Cs2MnO4 (Pnma): calculated and measured properties

Volume. Measurements give 20.99 Å³/atom (diffraction). Calculations give 21.13 Å³/atom with r2SCAN+U.